Simulation summary

## InGaAl2P4 in R3m, rhombohedral, biaxial ε_∥ = +1.5%, (10-10) plane
GFN1-xTB (tight binding) results
mean atomic volume: 23 Å³ per atom

## InGa3As3P in Amm2, orthorhombic
MACE-MPA-0 (machine-learned potential) results
mean atomic volume: 25 Å³ per atom

## ZrSi3O8 in P-4m2, -1.5% biaxial strain in the (001) plane
GGA-PBEsol results
mean atomic volume: 20 Å³ per atom

## TiSi2O6 in C222, orthorhombic
SevenNet-l3i5 (machine-learned potential) results
mean atomic volume: 16 Å³ per atom

## h-BN-type MgO, +1.5% [0001] uniaxial strain
GGA-PBE results
mean atomic volume: 11 Å³ per atom
experimental value: unstrained MgO (Fm-3m): volume = 9.28 Å³/atom (77 K, diffraction)

## α-PbO in P4/nmm, tetragonal
rev-vdW-DF2 results
mean atomic volume: 20 Å³ per atom
experimental value: volume = 19.88 Å³/atom (300 K, diffraction)

## Ta4NbVC2N4 in P3m1
MACE-MPA-0 (machine-learned potential) results
mean atomic volume: 11 Å³ per atom

## Rb2PbCdBr6 in P4/mmm, tetragonal
PET-MAD-S 1.6 (machine-learned potential) results
mean atomic volume: 38 Å³ per atom

## Nb2AsP in Imm2, orthorhombic, biaxial ε_∥ = +0.8%, (001) plane
MACE-MPA-0 (machine-learned potential) results
mean atomic volume: 17 Å³ per atom

## TaNb3N4 in C2
MACE-MPA-0 (machine-learned potential) results
mean atomic volume: 11 Å³ per atom

## AuAg3Sn4 in C2/m, monoclinic
MACE-MPA-0 (machine-learned potential) results
mean atomic volume: 24 Å³ per atom

## Zn3S2Se in I-4m2
Stillinger-Weber (force field) results
mean atomic volume: 21 Å³ per atom

## Pb2TiNbO6 in P4/mmm
PET-OMAD-S (machine-learned potential) results
mean atomic volume: 13 Å³ per atom

## wurtzite InP in P6_3mc, hexagonal, +1.2% [0001] uniaxial strain
GGA-PBEsol results
mean atomic volume: 26 Å³ per atom
experimental value: unstrained InP (F-43m): volume = 25.03 Å³/atom (diffraction)

## CoCuPt in P6_3/mmc, hexagonal
GGA-PBE results
mean atomic volume: 13 Å³ per atom

## Y2Ti2O3S3 in P-4m2, at 5 GPa
MACE-MPA-0 (machine-learned potential) results
mean atomic volume: 16 Å³ per atom